r2SCAN+D3(BJ)-ATM predicts that Ta substituting for Ti in TiV5W2 in I4/mmm (1 in 4) has a density of states within about 0.4 eV of the Fermi level of 1.310 states/eV per atom.

DFT-PBEsol predicts that tetragonal SrCa2Au in P4/mmm has a density of states within about 0.4 eV of the Fermi level of 0.887 states/eV per atom.

TM predicts that ZnNbF6 in P312 has a density of states within about 0.4 eV of the Fermi level of 0.964 states/eV per atom.

HSEsol predicts that the (100) surface of Cu2SiS3 in Cmc21 (10.8 Å film) has a calculated band gap of 2.78 eV. Measurements on bulk Cu2SiS3 (Cc) find a band gap of 2.56 eV (powder).

MS-PBEl predicts that tetragonal SrRhSn(100) surface in P4/nmm (film thickness 6.7 Å) (remark: doubtful: it includes the strain energy of another functional's geometry) has a surface energy of 0.69 J/m2.

DFT-r2SCAN gives the (010) surface of Cd5SSe2Te2 in Cm (4.4 Å film) a surface energy of 0.27 J/m2.

DFT-r2SCAN predicts that hexagonal V2RhC(11-20) surface in P63/mmc (film thickness 7.1 Å) has a mean distance to the nearest neighbour of 2.101 Å, a distance between the film's outermost nuclei of 5.965 Å and a shortest distance between two atoms of 1.939 Å.

vdW-DF-cx gives tetragonal Sr2Cu2ZnO2S2 in I4/mmm a volume of 15.6 Å³/atom.

DFT-r2SCAN gives Ta at the Al position (site 2 of 3) in orthorhombic FeAl6 in Cmcm (1 in every 24 substituted) a lattice constant a of 7.490 Å, a lattice constant b of 6.430 Å, a lattice constant c of 8.586 Å and a change in volume per atom of 0.676 %.

DFT-HSE06 gives a film with its surfaces parallel to the (11-20) planes of Pt2Al3 (approximately 8 Å thick, with Ge on the outermost Al sites) a density of states within about 0.2 eV of the Fermi level of 0.239 states/eV per atom.

r2SCAN+SOC predicts that a neutral Pd self-interstitial in cubic PdSbF6 in Fm-3m (32-atom cell, chemical potentials of the pure elements) has a formation energy of 2.82 eV.

DFT-HSE06 gives Ru at the Ir position in rhombohedral LaIr2CoAl4 in R-3m (1 in every 8 substituted) a substitution energy of 0.96 eV.